Simulation summary

compound & symmetry & case & functional & remark & result & experimental value \\
\hline
Se$_{2}$PtS$_{6}$ & C2/m & - & HSE06+D3(BJ) & - & calculated band-gap energy 1.1 eV & - \\
LiZrSe$_{2}$ & P$\bar{3}$m1 & +0.75% uniaxial deformation along [0001] & HSE06 hybrid DFT & - & lowest q = 0 optical phonon frequency ν$_{opt}$ (minus sign if imaginary) 144.8 1/cm & - \\
La$_{3}$Y$_{3}$Hg$_{3}$Mg$_{2}$Al & Imm2 & - & HSE06 hybrid DFT & - & calculated band-gap energy 0.0 eV & - \\
gallium antimonide-I & - & +2.4% (111) biaxial strain & SCAN0 & doubtful & calculated band-gap energy 0.9 eV & unstrained GaSb (cubic, F-43m): band gap = 0.7 eV (300 K) \\
HgGeS & P3m1 & - & HSE06 hybrid DFT & - & calculated smallest direct gap 1.693 eV & - \\
KNO3 & R3m & +0.5% biaxial strain in the (10-10) plane & r2SCAN+D3(BJ) & - & volume per atom 15 Å³ per atom & unstrained KNO3 (R3m): volume = 15.92 Å³/atom (diffraction) \\
Ta3AgAu & I4mm & - & PET-OMat-S (machine-learned potential) & - & volume per atom 18 Å³ per atom & - \\
tetragonal Ca3PIBr2 & P4/mmm, no. 123 & with the lattice vectors of Ca3AsIBr2 & r2SCAN meta-GGA & without LO-TO splitting & ω$_{max}$(Γ) 222 1/cm & - \\
Zr$_{3}$MoIr$_{2}$ & Cmmm & same cell size and shape as Ti$_{3}$MoIr$_{2}$ & HSE06 hybrid DFT & without LO-TO splitting & ω$_{max}$(Γ) 311 1/cm & - \\
TiMoSi & P-62m & - & HSE06 hybrid DFT & doubtful: it includes the strain energy of another functional's geometry & E$_{form}$ -0.6 eV/atom & - \\
CaAlF6 & Fm-3m & - & DFT-LDA & - & lowest q = 0 optical phonon frequency ν$_{opt}$ (minus sign if imaginary) 42.98 1/cm & - \\
NaGeAs & P3m1 & - & r2SCAN meta-GGA & - & calculated band-gap energy 0.6 eV & - \\
BaCdO$_{2}$ & P3$_{1}$21 & - & DFT (PBEsol) & doubtful & m$_{h}$* (harmonic average over directions) 5.318 m_e & - \\
MgSn & P$\bar{6}$m2 & - & MS2 & - & volume per atom 24 Å³ per atom & - \\
ordered Mg$_{0.5}$Zn$_{0.5}$O & P3m1 & +1.5% uniaxial deformation along [0001] & r2SCAN meta-GGA & - & volume per atom 12 Å³ per atom & - \\
ZnN6 & P21/c & -1.5% uniaxial strain along [010] & DD-r2SCANH & - & calculated band-gap energy 6.6 eV & - \\